crystal & symmetry & system & theory & remark & result & observed \\
\hline
VNb$_3$S$_4$Se$_4$ & P$\bar{3}$m1 & - & PBE+D3(BJ) & doubtful & maximum local spin moment 0.639 Bohr magnetons & - \\
AgFeO2 & Cmcm & +3% uniaxial strain along [100], other dimensions held & HSE03 & - & maximum local spin moment 4.067 Bohr magnetons & - \\
BaMn2F8 & I422 & - & DFT (r2SCAN) & - & maximum local spin moment 3.750 Bohr magnetons & - \\
CdMnSe$_2$ & Cm & +0.75% uniaxial strain along [001] & DFT (PBEsol) & - & maximum local spin moment 4.143 Bohr magnetons; E$_{strained}$ − E$_{unstrained}$ 0.174 meV per atom; stress along the uniaxial loading direction (positive for tension) 0.306 GPa & - \\
Sr2TiCoO6 & P4/mmm & - & DFT (LDA) & doubtful: the k-mesh, or the interpolation on it, may be too coarse & maximum local spin moment 1.209 Bohr magnetons & - \\
MnS & R$\bar{3}$m & - & PBE+rVV10L+U & - & maximum local spin moment 4.528 Bohr magnetons & MnS (α, Fm-3m): ordered moment = 5 μB (for Mn, low temperature, neutron diffraction) \\
β-AgVO3 & Cm & - & PBE+U & - & maximum local spin moment 0.000 Bohr magnetons & - \\
BaMnSb2 & I4/mmm & - & HSE03 & - & maximum local spin moment 4.221 Bohr magnetons & ordered moment = 3.95 μB (for Mn, at 4 K, by neutron diffraction, on a single crystal) \\
Sr2YCo13B2 & P6/mmm & - & DFT (PBE) & - & maximum local spin moment 1.740 Bohr magnetons & - \\
MnZrO$_3$ & R$\bar{3}$ & +1.6% uniaxial strain along [1-100], other dimensions held & DFT (PBE) & - & maximum local spin moment 4.425 Bohr magnetons & - \\
Cd$_2$MnZnTe$_4$ & Cm & +2% uniaxial strain along [100] & DFT (PBEsol) & - & maximum local spin moment 4.210 Bohr magnetons; E$_{strained}$ − E$_{unstrained}$ 1.964 meV per atom; stress along the uniaxial loading direction (positive for tension) 1.024 GPa & - \\
Co$_5$Zn$_3$Ge$_2$ & Cmcm & - & DFT (PBE) & - & maximum local spin moment 1.010 Bohr magnetons & - \\
Cr$_3$FeO$_6$ & R3 & -2% biaxial strain in the (0001) plane & DFT (PBEsol) & - & maximum local spin moment 3.955 Bohr magnetons & - \\
Ba2YMn3O8 & P4/mmm & - & PBE+U & - & maximum local spin moment 4.130 Bohr magnetons & - \\
CsRbCoF$_4$ & Pnma & - & DFT (r2SCAN) & - & maximum local spin moment 2.690 Bohr magnetons & - \\
Sr$_3$MgCoO$_6$ & R$\bar{3}$c & spins ferromagnetic & PBEsol+U & - & maximum local spin moment 3.331 Bohr magnetons & - \\